First-principles data

formula & symmetry & observed & functional & result \\
\hline
distorted 1T-NbTe2 & - & a = 19.39, b = 3.642, c = 9.375 Å (distorted 1T (1T') monoclinic, 300 K, X-ray diffraction, on the paper's own axes), density 7.6 g/cm³ & r2SCAN+D3(BJ) & unit-cell edge length a 14.67 angstrom; lattice parameter b 3.665 angstrom; c-axis length 9.391 angstrom; mass per unit volume 7.324 g cm⁻³; average nearest-neighbor distance ⟨dNN⟩ 2.741 angstrom; β (conventional cell) 110.3 degrees \\
Ta3AlC4 & Cmmm & - & LAK & density of electronic states g(E) within roughly 0.2 eV on either side of the Fermi level 0.252 states/eV per atom \\